Simulation summary

Within PBEsol, Ga$_{3}$SbN$_{4}$ (P$\bar{4}$3m, no. 215) is found to have a volume of 13.0 Å³ per atom.

Fe4Mn (R-3m) (at 4.5 GPa) was studied in vdW-DF-cx, where its magnetic moment equals 0.57 μB per atom.

Within HSE06@PBE, ZnTeO$_{4}$ (P2/c, no. 13) is found to have a theoretical band gap of 2.32 eV.

Co4TmC4 (P42/n, tetragonal) was studied in PBE, where its formation energy equals 0.08 eV per atom.

Within PBE+D3(BJ), CuPt-ordered In$_{0.5}$Ga$_{0.5}$Sb (R3m, no. 160) is found to have a volume of 32.4 Å³ per atom.

RhCoAs (Pnma, no. 62) (ε_[010] = +1.2%, uniaxial) was studied in MACE-MPA-0 (machine-learned potential), where its energy relative to the unstrained cell equals 1.060 meV/atom and its uniaxial stress, positive in tension equals 2.169 GPa.

half-Heusler VRuSb (F$\bar{4}$3m, no. 216) was studied in HSE06+SOC, where its theoretical smallest direct gap equals 1.677 eV.

ordered Hf$_{0.5}$Zr$_{0.5}$GeO$_{4}$ (I$\bar{4}$, no. 82) (-1% (001) biaxial strain) was studied in r2SCAN, where its volume equals 10.3 Å³ per atom.

Within LDA, ordered InTe$_{0.25}$Se$_{0.5}$S$_{0.25}$ (R3m, no. 160) is found to have an elastic constant C44 of 12.61 GPa and a Poisson's ratio (Hill average) of 0.292.

Within MACE-MPA-0 (machine-learned potential), LiGaO$_{2}$ (lithium gallate) (P4/mmm, no. 123) is found to have an energy relative to the R-3m structure of 165.4 meV/atom.

KCrVO$_{4}$ (Pmmn, no. 59) was studied in r2SCAN, where its magnetic moment equals 0.00 μB per atom.

ordered ZnSe$_{0.5}$Te$_{0.5}$ (P3m1, no. 156) was studied in LDA, where its formation energy equals -0.50 eV per atom.

ordered Mg$_{0.75}$Hg$_{0.25}$S$_{0.25}$Te$_{0.75}$ (Pmm2, no. 25) (+1% strain along the [100] axis, no transverse cell relaxation) was studied in PBE, where its electron effective mass equals 0.16 electron masses.

Within r2SCAN, ThGa (Pnma, no. 62) (ε_[001] = -0.75%, uniaxial) is found to have a density of states within about 0.4 eV of the Fermi level of 0.827 states/eV per atom, an energy relative to the unstrained cell of 0.557 meV/atom and a uniaxial stress, positive in tension of -0.889 GPa.

Li$_{4}$PCl (R$\bar{3}$m, no. 166) was studied in PBEsol, where its shear modulus (Hill average) equals 18.50 GPa, its Young's modulus (Hill average) equals 44.15 GPa, its elastic constant C11 equals 68.67 GPa, its elastic constant C12 equals 12.52 GPa and its elastic constant C13 equals 7.33 GPa.

zinc-blende gallium arsenide (F$\bar{4}$3m, no. 216) (+3% (001) biaxial strain) was studied in GFN1-xTB (tight binding) (remark: without LO-TO splitting), where its highest zone-center phonon equals 203 cm⁻¹. Measurements on unstrained GaAs (F-43m) find a highest zone-centre phonon of 269.1 cm⁻¹ (polycrystal, 295 K, micro-Raman).

GaAlNSb (P3m1) was studied in SevenNet-0 (machine-learned potential) (remark: doubtful: it relaxed to a cell whose proportions differ from the given one's by over 8%), where its volume equals 17.9 Å³ per atom.

zinc-blende aluminum arsenide (F$\bar{4}$3m, no. 216) (strained +6.75% in shear between [110] and [001]) was studied in PBEsol, where its lowest optical phonon at the zone centre (negative if imaginary) equals 344.8 cm⁻¹ and its mean electronic relative permittivity equals 9.710. Experimentally, unstrained AlAs (F-43m) has an electronic permittivity of 8.16.

Within PW91, AgCuAl2 (Pmm2) is found to have a theoretical band gap of 0.00 eV.

ordered Hf$_{0.25}$Zr$_{0.75}$O$_{2}$ (Pmm2, no. 25) (under biaxial strain of +1.6% in the (100) plane, other dimensions fixed) was studied in PBE, where its mean distance to the nearest neighbour equals 2.074 Å, its shortest distance from Hf to its first shell of neighbours equals 2.066 Å and its longest distance from Hf to its first shell of neighbours equals 2.080 Å.

ordered Mg$_{3}$P$_{0.5}$As$_{1.5}$ (R$\bar{3}$m, no. 166) was studied in SevenNet-0 (machine-learned potential), where its elastic constant C44 equals 28.67 GPa.

Within SevenNet-l3i5 (machine-learned potential), In$_{2}$SbBi (P$\bar{4}$m2, no. 115) is found to have a formation energy of -0.04 eV per atom.

KLaTi$_{2}$O$_{6}$ (Pmm2, no. 25) (ε_[001] = -1.2%, uniaxial) was studied in PBE, where its lattice constant a equals 3.933 Å, its lattice constant b equals 7.879 Å, its lattice constant c equals 3.953 Å, its density equals 5.012 g/cm³, its mean distance to the nearest neighbour equals 2.076 Å and its shortest distance from Ti to its first shell of neighbours equals 1.877 Å.

CoSi (cobalt monosilicide) (Fm$\bar{3}$m, no. 225) was studied in GFN1-xTB (tight binding), where its volume equals 13.1 Å³ per atom.

SiC (silicon carbide) (P3m1, no. 156) was studied in WC, where its volume equals 10.5 Å³ per atom. Experiment gives SiC (R3m) a volume of 10.33 Å³/atom (diffraction).

ordered W$_{0.25}$Mo$_{0.75}$S$_{2}$ (Cm, no. 8) (ε_[010] = -2%, uniaxial) was studied in vdW-DF-cx, where its theoretical smallest direct gap equals 1.526 eV.

Within WC, B2 nitinol (at a pressure of 9 GPa) is found to have a density of states within about 0.2 eV of the Fermi level of 1.293 states/eV per atom and a mean Fermi velocity of 3.642 10⁵ m/s.

Within GFN1-xTB (tight binding), VTiCN (P4/mmm, no. 123) (remark: without LO-TO splitting) is found to have a highest zone-center phonon of 584 cm⁻¹.

Within PBE, Sn3Ge3Si4 (Imm2) (+3.6% biaxial strain in the (100) plane, other dimensions held) is found to have a theoretical band gap of 0.00 eV.

Within PBEsol, ordered In$_{0.5}$Ga$_{0.5}$N (P3m1, no. 156) (ε_[1$\bar{1}$00] = -1.5%, uniaxial) is found to have a mean transverse strain of 0.416 %.

WNbS$_{2}$Se$_{2}$ (P3m1, no. 156) was studied in r2SCAN, where its density of states within about 0.2 eV of the Fermi level equals 0.453 states/eV per atom.

Sc$_{2}$AgTiN$_{4}$ (P$\bar{6}$m2, no. 187) (-1.5% (0001) biaxial strain) was studied in PBEsol, where its strain normal to the (0001) plane equals 1.139 %.